Computed values

| crystal | space group | theory | cell volume per atom [Å³ per atom] | observed |
|---|---|---|---|---|
| Sn$_{5}$S$_{2}$Se$_{8}$ | C2/m, #12 | HSE06+D3 | 26.1 | - |
| HfZr4Ag | P4/mmm | DFT (PBEsol) | 21.1 | - |
| Cd$_{4}$OSe$_{3}$ | Pmn2$_{1}$, #31 | DFT (PBEsol) | 24.7 | - |
| PdRuTi$_{4}$ | P4/mmm, #123 | DFT (PBEsol) | 15.1 | - |
| InMgBr$_{3}$ | Pnma, #62 | PET-OMAD-S (machine-learned potential) | 27.7 | volume 28.69 Å³/atom (diffraction) |
| SnSO5 | C2/c | HSE06 hybrid DFT | 13.3 | - |
| PtPd$_{7}$Zr$_{4}$Mg$_{4}$ | Cm, #8 | HSE06 hybrid DFT | 17.8 | - |
| La2CoPtGe4 | Amm2 | r2SCAN meta-GGA | 20.2 | - |
| Al$_{4}$AgCo$_{3}$ | Im$\bar{3}$m, #229 | PET-OMat-S (machine-learned potential) | 12.8 | - |
| Zr5Mo | P4/mmm | MACE-MPA-0 (machine-learned potential) | 21.8 | - |
| Mg3CdPdPtCu6 | R3m | DFT (PBEsol) | 14.6 | - |
| ZrSe$_{2}$ | R$\bar{3}$m, #166 | HSE06+D3(BJ) | 24.5 | - |
| Pt$_{4}$S$_{3}$Se$_{5}$ | Pm, #6 | HSE06+D3 | 20.0 | - |
| RbI$_{2}$ | I4/mmm, #139 | HSE06 hybrid DFT | 54.7 | - |
| Zr$_{2}$SeTe$_{3}$ | P$\bar{3}$m1, #164 | rVV10 | 30.2 | - |
| Nb$_{3}$K$_{2}$RbO$_{9}$ | P3m1, #156 | SevenNet-0+D3(BJ) (machine-learned potential) | 13.5 | - |
| BiCaTe$_{2}$Br | C2/m, #12 | DFT (PBEsol) | 35.0 | - |
| Sn$_{2}$GaLa$_{6}$ | P$\bar{6}$2m, #189 | r2SCAN meta-GGA | 32.4 | - |
| CdClI | P21/m | r2SCAN+D3(BJ)+SOC | 31.8 | - |
| Au5Sn | R32 | DFT-LDA | 17.4 | volume 17.88 Å³/atom (diffraction) |
| ScPd7Ge2 | I4/mmm | DFT (PBEsol) | 15.8 | - |
| CaSrPb$_{2}$Te$_{4}$ | P2/m, #10 | DFT (PBEsol) | 33.8 | - |
| Hg$_{4}$CdS$_{2}$Se$_{3}$ | Imm2, #44 | Stillinger-Weber (force field) | 26.8 | - |
| Al$_{4}$CdSbAs$_{3}$Se | Pm, #6 | MACE-MPA-0 (machine-learned potential) | 25.5 | - |